Q: What does PET-OMAD-S (machine-learned potential) give for KYTi2O6 in No. 123?
A: The mean atomic volume is 11 A^3/atom.

Task: estimate the PBE+U result for CuCdMnF6 in No. 163.
Answer: mean atomic volume 14 A^3/atom

Task: estimate the GGA-PBEsol result for perovskite potassium trifluorozincate (-2.25% uniaxial deformation along [001]).
Answer: mean atomic volume 13 A^3/atom
In the lab, unstrained KZnF3 (Pm-3m) shows a volume of 13.29 Å³/atom (diffraction).

Q: What does r²SCAN give for rock-salt TiN in Fm-3m (+1% uniaxial strain along [110])?
A: The mean atomic volume is 10 A^3/atom.
Experimentally, unstrained TiN (Fm-3m) has a volume of 9.51 Å³/atom (diffraction).

Task: estimate the PW91 result for L12 Pt3Zn in Pm-3m.
Answer: mean atomic volume 15 A^3/atom
Measurements on it find a volume of 14.75 Å³/atom (diffraction).

Q: What does GFN1-xTB (tight binding) give for Si2GeSn in No. 160 (biaxially strained by -3.6% in the (0001) plane)?
A: The mean atomic volume is 23 A^3/atom.

Q: What does GGA-PBE give for PbZnSeTe in No. 156?
A: The mean atomic volume is 33 A^3/atom.

Task: estimate the r²SCAN result for HfTiO4 in Pc.
Answer: mean atomic volume 11 A^3/atom

Q: What does PET-OMat-S (machine-learned potential) give for MgCuO2 in No. 187?
A: The mean atomic volume is 11 A^3/atom.

Task: estimate the r²SCAN result for La2Lu2Si3 in P-6m2 (at 1.5 GPa).
Answer: mean atomic volume 30 A^3/atom

Task: estimate the PBE+U result for Co3InAlO6 in No. 8.
Answer: mean atomic volume 12 A^3/atom

Q: What does GGA-PBEsol give for Mg2Y in P63/mmc?
A: The mean atomic volume is 26 A^3/atom.

Task: estimate the r²SCAN result for SrAgAs in P63/mmc.
Answer: mean atomic volume 25 A^3/atom
When SrAgAs (P63/mmc) is measured, the volume is 24.55 Å³/atom (diffraction).

Q: What does PET-OMAD-S (machine-learned potential) give for CsGeI2Br in No. 47 (external pressure of 0.5 GPa)?
A: The mean atomic volume is 36 A^3/atom.

Q: What does GGA-PBEsol give for Fe3Pt4Ni5 in No. 38?
A: The mean atomic volume is 12 A^3/atom.

Task: estimate the GGA-PBE result for FePt in R-3m.
Answer: mean atomic volume 14 A^3/atom
In the lab, FePt (P4/mmm) shows a volume of 13.80 Å³/atom (diffraction).